Simulation summary

At the GGA-PBE level, CsGaSe₃ (space group P2₁/c, #14) shows a volume of 35.8 Å³/atom. Experiment gives it a volume of 32.34 Å³/atom (diffraction).
At the GGA-PBEsol level, Nb₇Si₂O₁₁ (space group P3̄m1, #164) shows a volume of 11.1 Å³/atom.
According to r2SCANh, RbAuO2 (space group Cmcm) has a volume of 21.5 Å³/atom. As measured, it has a volume of 20.89 Å³/atom (diffraction).
At the r²SCAN level, MgAgAu (space group P3m1) shows a volume of 17.5 Å³/atom.
At the r²SCAN level, LuRu₂Si₂ (space group I4/mmm, #139) shows a volume of 16.1 Å³/atom. In experiments on LuRu2Si2 (I4/mmm), the volume is 16.06 Å³/atom (diffraction).
At the GGA-PBE level, Fe₃CoPt₂ (space group P4/mmm, #123) shows a volume of 13.2 Å³/atom.
According to r²SCAN, Li3(CO3)F (space group P63mc) has a volume of 9.5 Å³/atom.
At the GGA-PBE level, Pb₃IF₅ (space group Pmn2₁, #31) shows a volume of 20.7 Å³/atom.
At the r2SCAN+rVV10 level, Mg₃Mn₄O₈ (space group R3̄m, #166) shows a volume of 10.3 Å³/atom.
At the HSE level, Cu₂MnGaTe₄ (space group I4̄2m, #121) shows a volume of 28.2 Å³/atom.
At the r²SCAN level, Fe2Co4AlSi (space group P4/mmm) shows a volume of 11.1 Å³/atom.
At the r2SCAN+U level, MnVReO₇ (space group R3, #146) shows a volume of 18.9 Å³/atom.
According to r2SCAN+rVV10, MnFeSb (space group P4/nmm) has a volume of 17.3 Å³/atom.
According to GGA-PBE, MnNiIr (space group Imm2) has a volume of 12.5 Å³/atom.
At the r²SCAN level, Gd₂Th₅O₁₃ (space group P1, #1) shows a volume of 15.1 Å³/atom.
At the r2SCAN+U level, FeVO(PO₄) (space group C2/c, #15) shows a volume of 11.2 Å³/atom.
According to r2SCAN+U, NaCaVF₅ (space group Pmc2₁, #26) has a volume of 11.9 Å³/atom.
At the r2SCAN+rVV10 level, BaThAs₂ (space group P6₃/mmc, #194) shows a volume of 31.5 Å³/atom.
At the r2SCAN+U level, Cs₂KMnO₄ (space group Cmc2₁, #36) shows a volume of 22.5 Å³/atom.
According to r²SCAN, Tm₂MgO₄ (space group Fd3̄m, #227) has a volume of 13.6 Å³/atom.
At the r²SCAN level, WReCo₂B₂ (space group Pmc2₁, #26) shows a volume of 9.9 Å³/atom.
At the r2SCAN+rVV10 level, TlLaO₂ (space group R3̄m, #166) shows a volume of 19.0 Å³/atom.
At the GGA-PBE level, ZnSO4 (space group P3121) shows a volume of 14.1 Å³/atom. Experiment gives ZnSO4 (Pnma) a volume of 11.48 Å³/atom (diffraction).
At the r²SCAN level, VRe2 (space group I4/mmm) shows a volume of 14.1 Å³/atom.
According to r2SCAN+rVV10, Ra(PF₆)₂ (space group C2, #5) has a volume of 13.5 Å³/atom.
According to optB86b-vdW, Li₂AgI₃ (space group P3̄m1, #164) has a volume of 27.1 Å³/atom.
According to r²SCAN, calcium metatantalate (CaTa₂O₆) (space group C2/c, #15) has a volume of 11.3 Å³/atom. As measured, CaTa2O6 (Pnma) has a volume of 12.41 Å³/atom (diffraction).
According to r2SCAN+rVV10, LiH6AsO6 (space group P3) has a volume of 7.1 Å³/atom.
At the r2SCAN+U level, Li₃FeO₄ (space group C2/m, #12) shows a volume of 8.1 Å³/atom.
At the r²SCAN level, CaFe₃Tc₄O₁₂ (space group Im3̄, #204) shows a volume of 10.9 Å³/atom.
At the r²SCAN level, Th₂TcN₃ (space group Immm, #71) shows a volume of 14.9 Å³/atom.
According to r²SCAN, Lu₂ReRu₃Al₂ (space group Pn3̄m, #224) has a volume of 15.8 Å³/atom.